| Formula | Symmetry | Case | Theory | Result | experimental value |
|---|---|---|---|---|---|
| Rh2Sb | Pnma | - | r2SCAN | volume per atom 16.1 Å^3/atom | volume = 15.89 Å³/atom (diffraction) |
| orthorhombic Sc$_{4}$SiS$_{2}$ | Cmcm | (023) surface plane | r2SCAN | surface energy σ 1.10 J m-2 | - |
| rhombohedral La$_{2}$K$_{2}$Se$_{3}$ | R$\bar{3}$m | - | vdW-DF-cx | density 3.99 g cm⁻³; energy relative to competing phases 35 meV atom⁻¹; electronic DOS g(E$_{F}$) 0.41 per eV per atom | - |
| orthorhombic MoWZr | Imma | - | PBEsol | volume per atom 18.0 Å^3/atom | - |